Calculated properties

With r²SCAN+rVV10, we obtain for the hafnium zirconium selenide HfZr$_{4}$Se$_{10}$ (No. 164) (+3% uniaxial strain along [11-20], other dimensions held) (remark: without LO-TO splitting) a highest zone-center phonon of 257 cm⁻¹.

With r²SCAN, we obtain for intermetallic SrZrPd$_{2}$ (No. 123) (-1% biaxial strain in the (001) plane) a lowest optical phonon at the zone centre (negative if imaginary) of 64.36 cm⁻¹.

Calculations on AlCd$_{2}$NaSSe$_{3}$ (No. 8) with r²SCAN yield a static dielectric constant of 8.4.

With vdW-DF-cx, we obtain for the lithium potassium aluminum sulfide LiKAl$_{2}$S$_{4}$ (No. 82) a hole mass (harmonic mean over directions) of 2.041 m_e.

With HSE06+D3(BJ), we obtain for the titanium tin platinum telluride TiSnPtTe$_{6}$ (No. 156) a bulk modulus of 53 GPa.

With PET-OMAD-S+D3(BJ) (machine-learned potential), we obtain for GaSb$_{3}$Se$_{4}$Te$_{2}$ (No. 8) (remark: doubtful: this method may have relaxed the cell to another structure than the given one) a formation energy of -0.24 eV per atom.

With optB88-vdW, we obtain for CaMg5As4 (P-3m1) (remark: without LO-TO splitting) a highest zone-center phonon of 302 cm⁻¹.

Calculations on sodium yttrium sulfide (No. 166) with HSE yield a theoretical smallest direct gap of 4.171 eV.

Calculations on Ag2CdSiS2Se2 (Fmm2) with SCAN yield an electron effective mass of 0.16 electron masses.

With GGA-PBEsol, we obtain for intermetallic TiIr$_{2}$Cu (No. 139) a volume of 13.6 Å³ per atom.

Calculations on 1T-VS2 (P-3m1) (+1.2% uniaxial strain along [11-20]) with r²SCAN+D3(BJ) (remark: without LO-TO splitting) yield a highest zone-center phonon of 392 cm⁻¹. When unstrained VS2 (P-3m1) is measured, the highest zone-centre phonon is 390 cm⁻¹ (powder, 5 K, far-infrared absorption in a CsI pellet).

Calculations on Y3ScS8 (P1) with HSE yield a theoretical band gap of 2.72 eV.